Computed values

LiH2OCl in Cmcm by MACE-MPA-0+D3(BJ) (machine-learned potential) -> V/N 11.4 A^3/atom; vs expt.: volume = 11.10 Å³/atom (diffraction)
AuSn2In2 in C222 by DFT (PBEsol) -> V/N 24.4 A^3/atom
LaC6 in P63/mmc by MACE-MPA-0 (machine-learned potential) -> single-crystal elastic constant C44 3.09 GPa
Ge5SiN8 in R-3m by PBE+D3(BJ) -> effective mass of electrons 0.43 m_0
Sn2Si3Ge5 in I-4m2, +1.2% (001) biaxial strain by MACE-MPA-0 (machine-learned potential) -> V/N 24.6 A^3/atom
Ta2CN in Pmmm by DFT (PBE) -> crystallographic density Dx 14.57 g/cm³, mean distance to the closest neighbouring atom 2.201 Å, lattice constant a 3.138 Å, length of lattice vector b 6.317 Å, unit cell dimension c 8.920 Å, ⟨d⟩ from the Ta site to its 6 NNs 2.228 Å
Mg2Mn9ZnO16 in C2 by PBE+U -> ΔEf -2.18 eV/atom
Mn2PdZn in P4/mmm by DFT (PBE) -> V/N 14.6 A^3/atom
ZrRh3B2 in P6/mmm by SevenNet-l3i5 (machine-learned potential) -> V/N 12.9 A^3/atom
zinc-blende BP in F-43m, +1.5% biaxial strain in the (001) plane by DFT (PBEsol) -> crystallographic density Dx 2.936 g/cm³, mean distance to the closest neighbouring atom 1.973 Å, shortest B–X distance (X in the first shell) 1.973 Å, maximum distance from B to its first-shell neighbors 1.973 Å, strain perpendicular to the (001) plane -0.701 %; vs expt.: unstrained BP (cubic, F-43m): density = 2.9 g/cm³ (298 K)
TaVS5 in I4mm, at 1 GPa by DFT-LDA -> V/N 29.5 A^3/atom
hafnium silicate (HfSiO4) in F-43m, ε_biax = -2.25% in the (001) plane, all other strains zero by HSE06@PBE -> calculated Eg (direct) 6.428 eV